Computed values

ScZn2SbO6 [R3, #146] was studied in MACE-MPA-0 (machine-learned potential), where its elastic constant C44 equals 67.29 GPa, its Poisson's ratio (Hill average) equals 0.302, its longitudinal speed of sound in a polycrystal equals 6.700 km/s, its transverse speed of sound in a polycrystal equals 3.566 km/s and its elastic Debye temperature equals 525.5 K.
Within r2SCAN, Ti3Si5C8 [P3m1] is found to have a formation energy of -0.26 eV/atom.
Within r2SCAN, Ti7C2N5 [C2/m, #12] (at 8 gigapascals) is found to have a density of states within about 0.4 eV of the Fermi level of 0.355 states/eV per atom.
Within PBEsol, AgGaO2 [Pna21] is found to have a volume of 13.4 Å³/atom. Experiment gives it a volume of 13.59 Å³/atom (293 K, diffraction).
Within PBE+U, KNi3F10 [I-42m, #121] is found to have a volume of 10.6 Å³/atom.
Within HSE06+D3(BJ), C6H4S4 [P21/c, #14] is found to have a volume of 13.4 Å³/atom. As measured, C6H4S4 (P21/c) has a volume of 13.96 Å³/atom (150 K, diffraction).
GdSb2O4Cl [P4/mmm, #123] was studied in PBEsol+SOC, where its electron effective mass equals 0.26 m_e.
ZrO2 [P42/nmc] was studied in r2SCAN, where its electron effective mass equals 0.83 m_e.
Within r²SCAN+rVV10, TiMo2TaO8 [P-6m2, #187] is found to have a volume of 11.5 Å³/atom.
Y4SnPTe2 [Imma] (C2/m order with 62% unlike pairs) was studied in PBEsol, where its formation energy equals -1.29 eV/atom.
ordered Hf0.5Ti0.5MnCu4Ga2 [I4/mmm, #139] was studied in r2SCAN, where its density of states within about 0.4 eV of the Fermi level equals 0.313 states/eV per atom, its spin polarisation near the Fermi level equals 11.20 % and its largest spin moment on one atom equals 3.942 μB.
Within PBEsol, Mg2Pd2TeSeO12 [C2, #5] is found to have a lowest optical phonon at the zone centre (negative if imaginary) of 108.9 cm⁻¹, a mean electronic relative permittivity of 5.661 and a long-wavelength refractive index (mean over directions) of 2.379.
Cu2HgSnSSe3 [Aem2] was studied in PET-OMat-S (machine-learned potential), where its volume equals 24.8 Å³/atom.
Within HISS, Hf5C4O [R-3m] is found to have a computed band gap of 0.00 eV.
Within PET-OMat-S (machine-learned potential), LaPt3Ge [P4mm, #99] is found to have a shear modulus (Hill average) of 48.47 GPa, a Young's modulus (Hill average) of 129.2 GPa, an elastic constant C11 of 184.8 GPa, an elastic constant C12 of 81.06 GPa, an elastic constant C13 of 108.5 GPa and an elastic constant C33 of 203.1 GPa.
hexagonal VB2 (-0.8% isotropic strain within the (0001) plane) was studied in PET-OMat-S (machine-learned potential) (remark: without LO-TO splitting), where its highest zone-center phonon equals 942 cm-1.
Rh2CoPb [I4/mmm, #139] was studied in PET-OMat-S (machine-learned potential), where its shear modulus (Hill average) equals 48.24 GPa, its Young's modulus (Hill average) equals 131.0 GPa, its elastic constant C11 equals 183.0 GPa, its elastic constant C12 equals 121.0 GPa, its elastic constant C13 equals 142.9 GPa and its elastic constant C33 equals 219.3 GPa.
Cr2HfZr2S8 [C2/m] was studied in PBEsol+DMFT, where its largest lasting moment of a d shell in the paramagnet equals 3.188 μB and its largest instantaneous moment of a d shell equals 3.428 μB.
Within r2SCAN, Nb3Cr3Ge2 [R32, #155] is found to have a density of 8.346 g/cm³, a mean distance to the nearest neighbour of 2.495 Å, a lattice constant a of 6.881 Å, a lattice constant c of 8.442 Å and a mean distance from the Nb site to its 14 nearest neighbours of 2.834 Å.
AgInTeS [I212121] (+2% uniaxial strain along [100], other dimensions held) was studied in PBEsol, where its energy relative to the unstrained cell equals 1.916 meV/atom and its uniaxial stress, positive in tension equals 1.127 GPa.
Within SevenNet-l3i5 (machine-learned potential), Ti2AlC MAX phase [P63/mmc] (+1% uniaxial strain along [0001]) is found to have a volume of 14.1 Å³/atom.
Within MACE-MPA-0 (machine-learned potential), Al4SnSb2Se [I-42m, #121] is found to have a volume of 28.7 Å³/atom.
Within optB88-vdW, CoZr4N5 [I4/m] (remark: not the ground state) is found to have a density of states within about 0.2 eV of the Fermi level of 0.262 states/eV per atom, a spin polarisation near the Fermi level of -4.79 % and a largest spin moment on one atom of 2.014 μB.
Within SevenNet-0 (machine-learned potential), LaV2O6 [C2/m, #12] (remark: doubtful: it relaxed to a cell whose proportions differ from the given one's by over 8%) is found to have a bulk modulus of 86 GPa.